compound & space group & method & cell volume per atom [Å^3/atom] & observed \\
\hline
cubic sodium chlorate & - & rev-vdW-DF2 & 14.2 & volume 14.24 Å³/atom (diffraction) \\
ErPt₂ Laves phase & - & SCAN & 17.8 & volume 18.11 Å³/atom (diffraction) \\
europium(II,III) sulfide & I4̄3d, no. 220 & PBE+D3 & 21.5 & volume 22.14 Å³/atom (diffraction) \\
Pt2Si & I4/mmm & PBE+D3 & 15.3 & volume 15.49 Å³/atom (diffraction) \\
LaPd₂As₂ & I4/mmm, no. 139 & DFT (LDA) & 18.6 & - \\
NaAsS₂ & P2₁/c, no. 14 & optB86b-vdW & 23.0 & volume 23.00 Å³/atom (diffraction) \\
trigonal LN & - & DFT-PBEsol & 10.5 & volume 10.63 Å³/atom (293 K, diffraction) \\
Sm2Ti2O5S2 & I4/mmm & revPBE+D3 & 15.2 & volume 15.22 Å³/atom (diffraction) \\
Sr2YNbO6 & P21/c & DFT-PBE & 14.3 & volume 14.05 Å³/atom (293 K, diffraction) \\
kagome CsTi₃Bi₅ & - & r2SCANh & 31.4 & - \\
Pb₂Nb₂O₃(SeO₃)₄ & C2/c, no. 15 & AM05 & 16.0 & volume 15.45 Å³/atom (293 K, diffraction) \\
KInSe2 & C2/c & AM05 & 32.4 & volume 31.17 Å³/atom (diffraction) \\
bismite (bismuth(III) oxide) & - & r2SCANh & 16.7 & volume 16.51 Å³/atom (diffraction) \\
dicobalt boride & I4/mcm, no. 140 & r2SCAN+D3 & 8.5 & volume 8.85 Å³/atom (diffraction) \\
Ni2Si & Pnma & MACE-MPA-0 (a learned potential that was trained on PBE), at its own relaxed structure and not DFT's & 10.9 & volume 10.87 Å³/atom (diffraction) \\
rhombohedral BiFeO3 & R3c & r2SCAN+U & 12.5 & volume 12.40 Å³/atom (10 K, diffraction) \\